When CoPd3 (I4/mmm) is calculated with PBEsol+DMFT, the highest long-lived on-site d-electron moment in the paramagnetic (PM) phase is 1.926 μB and the maximum instantaneous local moment of a d shell is 2.011 μB.

We ran SevenNet-0 (machine-learned potential) on KIrTe2 (P-3m1) (remark: without LO-TO splitting) and found that its top zone-centre optical mode is 137 cm⁻¹.

We ran PET-OMat-S (machine-learned potential) on Mo2Si3C5 (R3m) (biaxially strained by -1% in the (0001) plane) and found that its strain energy per atom is 3.099 meV atom⁻¹ and its average of the two in-plane principal stresses (tension taken as positive) is -4.322 GPa.

We ran r2SCAN+rVV10 on GeAs2Te4 (R-3m) (biaxially strained by +1.2% in the (0001) plane) and found that its (0001) out-of-plane strain is -1.397 %.

When Ti2VSn (P4/mmm) is calculated with MS-B86bl, the average volume per atom is 17.0 A^3/atom.

When ZrPt2S3Se3 (P3m1) is calculated with optB86b-vdW, the average volume per atom is 20.8 A^3/atom.

When K2AgAs (Cmcm) is calculated with HLE16, the ⟨ε_∞⟩ is 5.076 and the direction-averaged n(0) is 2.253.

When BaMgZnSe3 (Cmcm) is calculated with GGA-PBEsol, the reciprocal of the direction-averaged inverse hole effective mass is 0.428 m0, the Hill shear modulus is 21.64 GPa, the polycrystalline Young's modulus (Hill) is 55.64 GPa, the highest Γ-point phonon frequency of the simulation cell is 263.6 cm⁻¹, the VRH Poisson's ratio is 0.285 and the speed of sound (longitudinal, polycrystalline) is 3.696 km/s.

We ran GGA-PBEsol on LiPbF3 (R3m) (remark: without LO-TO splitting) and found that its top zone-centre optical mode is 423 cm⁻¹.

We ran GGA-PBEsol on Sc3PtNi2 (P4/mmm) (remark: without LO-TO splitting) and found that its top zone-centre optical mode is 266 cm⁻¹.

When InGaZnO4 (R3m) (-2% uniaxial strain along [0001]) is calculated with r²SCAN (remark: doubtful), the lattice thermal conductivity parallel to c (300 K) is 17.19 W/mK.

When Mn2W (C2/m) is calculated with r²SCAN (remark: doubtful), the density of electronic states g(E) within roughly 0.2 eV on either side of the Fermi level is 0.704 states/eV per atom, the spin polarization near E_F is 52.79 % and the maximum site-projected spin moment is 3.372 μB.

We ran HSE06 on Hg4CdSe2Te3 (Imm2) (biaxially strained by +1% in the (010) plane) and found that its theoretical E_gap is 0.00 eV.

When RbK2NaI4 (P2/m) is calculated with LDA, the conduction-band effective mass is 0.29 m0.

We ran GGA-PBEsol on HfTi3Si2C6 (P3m1) and found that its theoretical E_gap is 0.70 eV.

We ran r2SCAN+SOC on TiWAl (Cmcm) and found that its average volume per atom is 15.6 A^3/atom.

When Y2PdZnO6 (R-3) is calculated with r²SCAN, the formation energy from the elements is -2.38 eV per atom.

When Au2AgSn (P4/mmm) is calculated with WC, the density of electronic states g(E) within roughly 0.2 eV on either side of the Fermi level is 0.278 states/eV per atom and the average electron speed at the Fermi level is 10.08 10⁵ m/s.

When quicklime (F-43m) is calculated with r²SCAN, the theoretical density is 2.630 g/cm³, the average distance from each atom to its closest neighbor is 2.257 Å, the cell length a is 5.213 Å and the average Ca-site bond length (4 nearest neighbors) is 2.257 Å. In experiments on CaO (Fm-3m), the density is 3.37 g/cm³ (298 K).

We ran SevenNet-l3i5 (machine-learned potential) on Ti2InS (R3m) and found that its formation energy from the elements is -0.84 eV per atom.

We ran r²SCAN on Al4AsSb3 (P-4m2) (under uniaxial strain of +1% in the [100] direction) and found that its strain energy per atom is 0.783 meV atom⁻¹ and its uniaxial tensile stress (negative in compression) is 0.900 GPa.

When Ti2MoAu (P4/mmm) is calculated with r²SCAN, the average volume per atom is 16.2 A^3/atom.

When titanium ditelluride (P6_3mc) is calculated with HSE12, the theoretical E_gap is 0.00 eV. In the lab, TiTe2 (P-3m1) shows a band gap of 0 eV (metallic, no gap).

When Cs2PoI6 (I4/m) is calculated with vdW-DF, the average volume per atom is 52.4 A^3/atom. As measured, Cs2PoI6 (Fm-3m) has a volume of 45.52 Å³/atom (diffraction).